TaN in P-6m2, on the lattice of WN; PBE; bulk modulus: 420 GPa; vs expt.: TaN (P-6m2): bulk modulus 369 GPa (powder, synchrotron XRD in a diamond anvil cell to 41 GPa)
TiZrGe in Cmcm; PBEsol; bulk modulus: 132 GPa
wurtzite AlSb; LDA; bulk modulus: 56 GPa; vs expt.: AlSb (F-43m): bulk modulus 58.17 GPa
CuAu-ordered Al₀.₅Ga₀.₅As in P-4m2; GFN1-xTB (tight binding); bulk modulus: 62 GPa
LiAgSe in F-43m, on the lattice of LiAgS; PBEsol; bulk modulus: 93 GPa
W₂GeSiO₈ in I-4; SevenNet-l3i5 (machine-learned potential); bulk modulus: 242 GPa
ordered Hf₀.₅Ti₀.₅C in P4/mmm; PET-OMat-S (machine-learned potential); bulk modulus: 233 GPa
ordered Ga₀.₅Al₀.₅N in P3m1; PBEsol+D3; bulk modulus: 200 GPa
cubic BaSnO₃ in Pm-3m; PBEsol; bulk modulus: 150 GPa; vs expt.: bulk modulus 145.87 GPa (ceramic, 298 K, 95% dense, derived from measured E and G)
PbSi4Ge5 in I-4m2; PBE; bulk modulus: 62 GPa
zinc-blende Si₀.₅Ge₀.₅; AM05; bulk modulus: 80 GPa
CoRuCu in I4mm; MACE-MPA-0 (machine-learned potential); bulk modulus: 184 GPa